formula & space group & case & functional & remark & result & experimental value \\
\hline
rhombohedral MgTi$_{2}$TaO$_{6}$ & R3, #146 & (0001) plane strained biaxially by +1.6% & r2SCAN meta-GGA & doubtful: the average over energy may be far from the value at the Fermi level itself, and can even change the other way & mean density of states in a window of roughly ±0.2 eV centred on E$_{F}$ 0.434 states/eV per atom & - \\
orthorhombic AgCd$_{2}$GaO$_{4}$ & Ama2, #40 & - & SCAN+rVV10 & - & power reflection coefficient at 589 nm 12.24 %; n(589 nm) 1.968; extinction coefficient at 589 nm 0.401; n(193 nm) 1.864; extinction coefficient at 193 nm 0.664 & - \\
orthorhombic TaVO$_{5}$ & Pmc2$_{1}$, #26 & (001) plane strained biaxially by +3% & DFT (PBEsol) & - & V/N 16 Å3/atom & unstrained TaVO5 (Pnma): volume = 16.19 Å³/atom (diffraction) \\
tetragonal LaPdAl$_{5}$ & P4/mmm, #123 & - & LDA+U & - & calculated band-gap energy 0.0 eV & - \\
monoclinic V$_{4}$Cu$_{5}$O$_{12}$ & C2/c, #15 & - & r²SCAN+rVV10 & - & mean density of states in a window of roughly ±0.4 eV centred on E$_{F}$ 0.335 states/eV per atom; DOS spin polarization near E$_{F}$ -18.71 %; largest atomic spin magnetic moment 0.909 μB & - \\
trigonal V$_{2}$C & P$\bar{3}$m1, #164 & - & r2SCAN meta-GGA & - & ρ 5.848 g/cc; mean distance to the closest neighbouring atom 2.021 Å; lattice parameter a 2.880 Å; length of lattice vector c 4.502 Å; V-site bond length averaged over the 3 nearest neighbours 2.021 Å & density = 5.75 g/cm³ (Mo2C type, x-ray), a = 2.906, c = 4.597 Å (Mo2C type, pseudohexagonal) \\
monoclinic La$_{2}$W$_{2}$C$_{3}$ & C2/m, #12 & - & r2SCAN meta-GGA & - & V/N 18 Å3/atom & - \\
zinc-blende TaN & - & - & DFT (PBEsol) & - & E$_{f}$ -0.8 eV atom⁻¹ & TaN (phase not stated): formation enthalpy = -58.2 kcal/mol, or -1.26 eV/atom (298 K) \\
tetragonal Tl$_{2}$SCl$_{4}$Br$_{2}$ & I4/mmm, #139 & - & DFT (PBEsol) & - & Voigt–Reuss–Hill shear modulus 9.86 GPa; E$_{Hill}$ 25.45 GPa; elastic stiffness constant C$_{11}$ 35.32 GPa; elastic stiffness constant C$_{12}$ 10.15 GPa; elastic stiffness constant C$_{13}$ 15.40 GPa & - \\
tetragonal VAu$_{5}$Ag$_{2}$ & I4/mmm, #139 & - & HSE06 hybrid DFT & - & calculated band-gap energy 0.0 eV & - \\
cubic Ta & Im$\bar{3}$m, #229 & - & DFT (PBEsol) & - & mean density of states in a window of roughly ±0.2 eV centred on E$_{F}$ 1.334 states/eV per atom; average v$_{F}$ 6.037 10⁵ m/s & - \\
monoclinic CuZnS$_{2}$O$_{8}$ & C2/m, #12 & +2.25% equibiaxial strain in (001), other strain components zero & PBEsol+DMFT & - & largest local d moment surviving at long times in the paramagnet 0.968 μB; max. d-shell μ$_{inst}$ 0.989 μB & - \\
monoclinic PbF$_{4}$ & C2/c, #15 & - & PET-MAD-S 1.6+D3(BJ) (machine-learned potential) & - & E$_{f}$ -2.1 eV atom⁻¹ & PbF4 (I4/mmm): formation enthalpy = -930 kJ/mol (298 K) \\
Hf2PtNiGe2 & R3m & - & MACE-MPA-0 (machine-learned potential) & - & lowest ω$_{opt}$(Γ) (< 0 if imaginary) 78.49 cm⁻¹ & - \\
monoclinic Cd$_{3}$Hg$_{2}$Se$_{3}$TeS & Cm, #8 & - & HSE06 hybrid DFT & - & V/N 30 Å3/atom & - \\
tetragonal WRu$_{4}$ & I4/m, #87 & - & r2SCAN meta-GGA & - & mean density of states in a window of roughly ±0.2 eV centred on E$_{F}$ 0.981 states/eV per atom; Voigt–Reuss–Hill shear modulus 167.3 GPa; E$_{Hill}$ 429.0 GPa; elastic stiffness constant C$_{11}$ 517.4 GPa; elastic stiffness constant C$_{12}$ 216.6 GPa; elastic stiffness constant C$_{13}$ 253.2 GPa & - \\